Compound & Symmetry & Case & Functional & Remark & Result & experiment \\
\hline
Li2MgSi & F-43m & - & DFT-PBEsol & - & ΔE$_{f}$ -0.26 eV atom⁻¹ & - \\
Sn$_{2}$ZrS$_{4}$Te$_{2}$ & P$\bar{3}$m1, trigonal & - & HSE12s & - & mean density of states in a window of roughly ±0.2 eV centred on E$_{F}$ 0.197 states/eV per atom & - \\
ScAl$_{2}$B$_{6}$ (scandium aluminum boride) & P6/mmm, hexagonal & - & MACE-MPA-0 (machine-learned potential) & - & mean atomic volume 8.8 Å³/atom & - \\
ZrIrSn & P-62m & - & DFT-PBEsol & - & ΔE$_{f}$ -0.77 eV atom⁻¹ & - \\
Cu$_{2}$HgSiS$_{4}$ & I$\bar{4}$2m, tetragonal & - & DFT-r2SCAN & - & average electron effective mass 0.18 m_0 & - \\
BaMnNiAs$_{2}$ (barium manganese nickel arsenide) & I$\bar{4}$m2, tetragonal & ++− spin pattern & DFT-HSE06 & doubtful & E − E(FM start) 19.17 meV per Mn atom & - \\
RbCl3 & R-3m & - & DFT-PBEsol & - & frequency of the lowest Γ-point optical mode (negative values denote imaginary frequencies) 50.80 cm^-1; average high-frequency dielectric constant 2.490; polarization-averaged long-wavelength refractive index 1.578; birefringence Δn (n$_{e}$ − n$_{o}$) 0.535 & - \\
Hf$_{2}$Co$_{3}$Ge (hafnium cobalt germanide) & P6$_{3}$/mmc, hexagonal & - & DFT-PBEsol & - & mean atomic volume 13.5 Å³/atom & - \\
ordered Hg$_{0.75}$Zn$_{0.25}$Se$_{0.75}$Te$_{0.25}$ & Pm, monoclinic & - & MACE-MPA-0 (machine-learned potential) & - & ΔE$_{f}$ -0.31 eV atom⁻¹ & - \\
SrPtCu$_{4}$ intermetallic & P$\bar{6}$m2, hexagonal & - & GAM & - & mean atomic volume 17.8 Å³/atom & - \\
Co$_{2}$CuPtTi$_{2}$Si$_{6}$ & Pm, monoclinic & - & MACE-MPA-0 (machine-learned potential) & - & B$_{0}$ 113 GPa & - \\
ZrRhAl$_{5}$ intermetallic & P4/mmm, tetragonal & - & DFT-HSE06 & - & calculated band gap E$_{g}$ 0.00 eV & - \\
Ti2NbSiGe5 & C2 & at 2 GPa & DFT-r2SCAN & - & longest center-to-vertex distance in the Ge coordination polyhedron 2.887 Å; relative volume variation -1.384 % & - \\
FeCoAs (iron cobalt arsenide) & P$\bar{6}$2m, hexagonal & - & PBEsol+DMFT & - & largest long-lived d-shell local moment in the paramagnetic state 1.606 μ_B; largest equal-time local magnetic moment of any d shell 2.211 μ_B; quasiparticle mass enhancement 2.949 & - \\
Y$_{6}$WS$_{12}$ (yttrium tungsten sulfide) & R$\bar{3}$, rhombohedral & -2.4% biaxial strain in (0001), no Poisson relaxation & DFT-HSE06 & - & average electron effective mass 0.70 m_0 & - \\
C14 Laves phase TiCr$_{2}$ & - & biaxial ε$_{∥}$ = -1%, (0001) plane & DFT-HSE06 & - & mean atomic volume 12.9 Å³/atom & unstrained TiCr2 (P63/mmc): volume 14.05 Å³/atom (diffraction) \\